Computed values

## Cr3F2O6Os (P2_12_12)
r²SCAN+rVV10 results
shear modulus: 97 GPa
Young's modulus: 251 GPa

## CaCuMnSe4Zn (Cm)
DFT (r2SCAN) results
largest atomic moment: 4.37 μB
magnetisation: 0.00 T
size of the spin polarisation at Fermi level: 0.00 %
lead of parallel spins over the best other order: -113 meV per magnetic atom

## MgP2Sn (I-42d)
hybrid DFT (HSE06) results
computed least direct gap: 2.11 eV
computed band gap with spin-orbit coupling: 2.09 eV

## Mo7Si3 (Fmmm)
DFT (r2SCAN) results
density: 8.57 g/cm³
energy above competing phases: 121 meV/atom
cohesive energy: 5.58 eV/atom
states at Fermi level: 0.50 per eV per atom

## Al8Co2Fe3 (110) surface (I-43m)
DFT (r2SCAN) results
surface energy: 1.52 J/m2

## AuMn3 (P4/mmm)
DFT (r2SCAN) results
remark: the magnetic order is undecided
largest atomic moment: 4.04 μB
magnetisation: 0.28 T
size of the spin polarisation at Fermi level: 37 %
lead of parallel spins over the best other order: -293 meV per magnetic atom

## MgCoB2O5 (P-1)
r²SCAN+U results
formation energy: -2.50 eV/atom

## O5Ti2Zn2 (Pmn2_1)
r²SCAN+U results
computed band gap: 0.08 eV

## LaNb2O6 (C2/m)
DFT (r2SCAN) results
density: 5.45 g/cm³
energy above competing phases: 70 meV/atom
cohesive energy: 6.90 eV/atom
states at Fermi level: 0.08 per eV per atom

## BaGa2Se5Sr (C2/c)
DFT (r2SCAN) results
formation energy: -1.47 eV/atom

## Zn2CrN3 (Cmc21), (010) surface
DFT (r2SCAN) results
work function: 4.33 eV

## sudburyite (PdSb) (P6_3/mmc)
r²SCAN+rVV10 results
volume: 20.4 Å³/atom
experimental value: volume = 20.10 Å³/atom (diffraction)